- La2Al7 (P-3m1), (20-21) surface: DFT (r2SCAN) work function 3.66 eV
- B2Fe4MnP (I4/mcm): DFT (r2SCAN) net magnetization 1.40 μB per atom; vs observed: B2Fe4MnP (alloy, tetragonal Cr5B3 type, I4/mcm): saturation moment per atom = 0.9387 μB (5 K, SQUID magnetometry)
- lanthanum zinc silicide La3Zn3Si2 (Cmcm): DFT (r2SCAN) volumetric mass density 6.03 g cm⁻³, atomisation energy per atom 3.75 eV atom⁻¹, D(E_F) 0.501 per eV per atom
- β-tin (I41/amd), (1 1 2)-oriented surface: r2SCAN+rVV10 (remark: perhaps lowered by a distortion) γ_surf 0.64 J m⁻²; vs observed: Sn (I41/amd): mean surface energy = 0.68 J/m² (polycrystal)
- Zn3In2F8 (C2/m): r2SCAN+rVV10 mean atomic volume 16.5 Å³/atom
- cadmium silicon phosphide (I-42d): DFT (r2SCAN) mean atomic volume 21.2 Å³/atom
- Mg4Al6O12Se (I-43m): DFT (r2SCAN) shear elastic modulus 43 GPa, Young's modulus E 114 GPa
- Hf-V-Mo compound HfVMo (Imma): DFT (r2SCAN) crystal elongation from the Wulff construction 1, ECS flatness 1.01, Wulff-shape surface energy Σγ_hkl A_hkl/ΣA_hkl 2.62 J m⁻², nanoparticle formation energy (size 5 nm) 0.202 eV atom⁻¹, Wadell sphericity of the Wulff polyhedron 0.97
- Ti-Os compound Ti3Os2 (P4/mmm): DFT (r2SCAN) shear elastic modulus 114 GPa, Young's modulus E 289 GPa
- GdMnO4 (I41/amd): DFT (r2SCAN) maximum local magnetic moment 6.88 μB, magnetization 0.00 T, E(lowest non-FM order) − E(FM) -7 meV per magnetic atom
- SrPbO3 (Pnma): hybrid DFT (HSE06) theoretical electronic band gap 2.43 eV; vs observed: band gap = 1.76 eV (optical)
- yttrium gallium nitride Y3GaN2 (P63/mmc): DFT (r2SCAN) proportion of the equilibrium crystal habit covered by {0001} faces 2.3 %
- zirconium gallium germanide ZrGaGe (I41/amd), (1 1 2)-oriented surface: DFT (r2SCAN) work function 4.17 eV
- La36CrMo5O72 (P-1): hybrid DFT (HSE06) theoretical energy gap including spin-orbit interaction 2.19 eV
- Ba-Ir-Sn compound Ba2Ir2Sn (C2/c), (1 1 -1)-oriented surface: DFT (r2SCAN) E_ads(O) from r2SCAN -1.03 eV, E_ads(C) from r2SCAN 1.68 eV, carbon adsorption energy minus oxygen adsorption energy with the r2SCAN meta-GGA functional 2.71 eV
- Cu6S8Se4Sn3Zn3 (Cm), interstitial Ni (Ni_i): the study of a defect (r2SCAN, against HSE06's band edges) energy of formation of the defect with the Fermi energy at the gap centre, in the growth limit that favours it 1.59 eV, formation energy of the interstitial with the Fermi level at midgap, referenced to the pure element 1.40 eV
- tungsten cobalt boride W2CoB2 (Immm), (1 1 2)-oriented surface: the study of adsorption in HSE06 (starting from r2SCAN's structures) ΔE_O* (HSE06) -1.298 eV
- tantalum vanadium nitride Ta11VN12 (R32), (10-10)-oriented surface: DFT (r2SCAN) work function 4.68 eV
- yttrium nitride Y3N2 (Fddd): r2SCAN+D4 theoretical electronic band gap 0.00 eV
- barium niobium vanadium oxide Ba2NbVO6 (I4/mmm), (1 1 0)-oriented surface: DFT (r2SCAN) E_ad (intact H2, r2SCAN) -0.25 eV
- GaO6TeY (P-31c): DFT (r2SCAN) mean atomic volume 12.2 Å³/atom
- Cu6GeS42Si5Y18 (R3), (0001)-oriented surface: DFT (r2SCAN) (remark: may be polar) γ_surf 0.88 J m⁻²
- calcium manganite (Pnma): r2SCAN+U formation energy of a surface O vacancy 1.37 eV
- AsN3Th3 (R3m): HSE06 with spin-orbit coupling where it matters, averaged at 300 K, over all directions HSE06 mean hole effective mass m_h* 0.63 m_0
- Br2Ca3O6Te2 (C2/m): r2SCAN+rVV10 net magnetization 0.00 μB per atom
- thallium tungstate (C2): hybrid DFT (HSE06) theoretical electronic band gap 4.27 eV
- Th-Sn compound ThSn2 (Cmcm), (1 3 0)-oriented surface: DFT (r2SCAN) work function 3.80 eV
- Sc-Ru-Bi compound Sc6RuBi2 (P-62m): DFT (r2SCAN) bulk modulus B 74 GPa
- dicyanogen (Pa-3), (0 0 1)-oriented surface, atoms: as cut, against: Si: r2SCAN+rVV10 semilocal IP 9.49 eV, CBM depth below vacuum (semi-local functional) 4.23 eV
- Cr2O8SnTe (Cmmm): r2SCAN+U shear elastic modulus 113 GPa, Young's modulus E 289 GPa
- indium vanadate-I: DFT (r2SCAN) net magnetization 0.00 μB per atom
- calcium phosphide (C2/m), Ge atom occupying a P lattice site (Ge_P): r2SCAN+rVV10, against HSE06's band edges trap depth of the deepest defect level, relative to the nearest band edge 1.15 eV, E_C − E_D for the Ge donor 1.80 eV, ionisation energy E_A of the germanium acceptor measured from the valence-band edge 1.15 eV